Simulation summary

ordered Si0.5Ge0.5 (P3m1), under uniaxial strain of -2% in the [0001] direction by HSE → calculated minimum direct energy gap 1.322 eV
L12 NbRu3 (Pm-3m) by rVV10 (remark: without LO-TO splitting) → ω_max(Γ) 203 1/cm
barium zirconium tin oxide (Ba2ZrSnO6) (Fm-3m) by LDA → formation enthalpy -3.18 eV per atom
ordered Mg1.5Zn0.5SnO4 (R-3m), under uniaxial strain of +0.8% in the [0001] direction by GGA-PBEsol → mean ε_trans -0.202 %
ordered Sn0.25Ge0.125Si0.625 (R3m), +2% biaxial strain in (100), no Poisson relaxation by GGA-PBEsol → calculated bandgap energy 0.00 eV
CdZrO3 (R3c), +3% uniaxial strain along [1-100] by GGA-PBEsol → me* 0.41 mₑ
PbGeO2 (P4/nmm) by r2SCAN+rVV10 → hole effective mass (harmonic mean over directions) 1.362 mₑ
NbMoSe2S2 (P3m1) by GFN1-xTB (tight binding) → volume per atom 17.6 Å3/atom
lithium hexafluoromanganate(IV) (Li2MnF6) (P-3m1), ε_biax = -2% in the (0001) plane by MACE-MPA-0 (machine-learned potential) → volume per atom 10.6 Å3/atom [lab value: unstrained Li2MnF6 (P-3m1): volume 10.44 Å³/atom (diffraction)]
Y3Pd4 (R-3), +4.5% uniaxial strain along [0001] by LAK → DOS near EF (about ±0.4 eV) 0.501 states/eV per atom
tungsten tin sulfide (W3SnS8) (P-6m2) by LDA (remark: doubtful: it includes the strain energy of another functional's geometry) → formation enthalpy -0.80 eV per atom
sodium cobalt oxide (Na2Co2O3) (P21/c) by PBE+U → formation enthalpy -1.43 eV per atom
Na3Hg intermetallic (Fm-3m), P = 4.5 GPa by LDA → volume per atom 20.7 Å3/atom
MnFe2Ni3 intermetallic (Pmmm), -3.6% biaxial strain in (100), no Poisson relaxation by GGA-PBEsol → magnetization M 1.22 μ_B/atom
ScSbTe3 (P3m1) by PBE+D3(BJ) (remark: without LO-TO splitting) → ω_max(Γ) 294 1/cm
VO2(B) (C2/m), -1% uniaxial strain along [100] by vdW-DF-cx → magnetization M 0.33 μ_B/atom